Computed values

When Au1 F4 Tl1 (#140) is calculated with r²SCAN+rVV10, the ρ is 7.48 g/cm³, the energy relative to competing phases is 83 meV/atom and the cohesive energy per atom is 3.17 eV/atom. When La1 Ni1 Zn1 (#189) is calculated with PBE, the ΔEf is -0.4 eV/atom. When vlasovite (Na2ZrSi4O11) (#15) is calculated with r2SCAN, the ΔEf is -3.0 eV/atom. We ran r2SCAN on Gd1 Ni4 Si1 (#65) (remark: the magnetic order is undecided) and found that its largest atomic magnetic moment is 7.02 μB, its saturation magnetic polarisation Js is 1.03 T, its absolute DOS spin polarization at EF is 4 % and its ferromagnetic stabilization energy relative to the lowest competing magnetic order is 1 meV per magnetic atom. Experiment gives it a saturation moment per atom of 1.2 μB (powder, 5 K, magnetisation in 50 kOe). We ran PBE on Br1 Cl1 F2 Sr2 (#51) and found that its ρ is 4.22 g/cm³, its energy relative to competing phases is 7 meV/atom and its cohesive energy per atom is 4.55 eV/atom. When Mn1 O3 Y1 (#185) is calculated with r2SCAN, the ρ is 5.16 g/cm³, the energy relative to competing phases is -29 meV/atom and the cohesive energy per atom is 6.21 eV/atom. Experimentally, it has a density of 5.14 g/cm³ (hexagonal, single crystal). We ran r²SCAN+U on Mn5 O16 Pb3 V2 (#164) (remark: the magnetic order is undecided) and found that its largest atomic magnetic moment is 4.07 μB, its saturation magnetic polarisation Js is 0.68 T and its ferromagnetic stabilization energy relative to the lowest competing magnetic order is 0.0 meV per magnetic atom. We ran r2SCAN on Nb4ReN3H2 (P-6m2) and found that its cell volume per atom is 10 Å3/atom. When Cs2 F6 K1 Mo1 (#225) is calculated with r2SCAN, the spin polarisation of the current along its most favourable direction is 0.0 %, the maximal altermagnetic spin-splitting energy is 0.00 eV and the average altermagnetic spin splitting is 0.000 eV. When Ca2 La3 Mn3 O12 (#1) is calculated with r²SCAN+U, the ΔEf is -3.0 eV/atom. We ran r2SCAN on Cu1 La4 Mn3 O12 (#2) and found that its cell volume per atom is 12 Å3/atom. When Mg1 O6 V3 (#1) is calculated with HSE06, the electronic band gap at the HSE06 level is 1.69 eV. When MgH(BH4) (F222) is calculated with r2SCAN, the ρ is 0.67 g/cm³, the energy relative to competing phases is 59 meV/atom and the cohesive energy per atom is 2.99 eV/atom. When As2 La1 Ru2 (#139) is calculated with r2SCAN, the cell volume per atom is 19 Å3/atom. We ran r²SCAN+rVV10 on Br5 Cs3 Fe1 (#140) and found that its cell volume per atom is 38 Å3/atom. When Cl6 Ga3 Si1 (#146) is calculated with r²SCAN+D4, the computed Eg is 4.0 eV.